Computed values

Cu₂TlCsBr₃Cl (P1, no. 1) by GGA-PBEsol => cell volume per atom 32.7 A^3/atom
RbCsC₂N₂ (Pmm2, no. 25) by r2SCAN0 => cell volume per atom 28.9 A^3/atom
VPt3 (Pm-3m) by GGA-PBEsol => cell volume per atom 14.5 A^3/atom; vs lab value: volume 14.59 Å³/atom (diffraction)
ZrNbSiC (P-6m2) by HSE06 hybrid DFT => cell volume per atom 14.7 A^3/atom
Ir₂LaGeSi (I4mm, no. 107) by PET-OMat-S (machine-learned potential) => cell volume per atom 18.4 A^3/atom
GaW₂C (R3m, no. 160) by GGA-PBEsol => cell volume per atom 13.0 A^3/atom
CoIrV (P6₃/mmc, no. 194) by SG4 => cell volume per atom 12.2 A^3/atom
Na3In3SeS5 (P31m) by HSE06 hybrid DFT => cell volume per atom 21.7 A^3/atom
Al₄N₃P (P4̄3m, no. 215), +1.5% biaxial strain in the (001) plane by PET-MAD-S 1.6 (machine-learned potential) => cell volume per atom 12.8 A^3/atom
ordered Zr₀.₅Ti₀.₅Fe (P4/mmm, no. 123) by rMS-RPBEl => cell volume per atom 14.3 A^3/atom
Al₃CoTa₂ (R3̄m, no. 166), -0.5% uniaxial strain along [11-20] by HSE06 hybrid DFT => cell volume per atom 14.4 A^3/atom
TaMo6 (R-3m), -2% biaxial strain in the (0001) plane by EAM (force field) => cell volume per atom 15.6 A^3/atom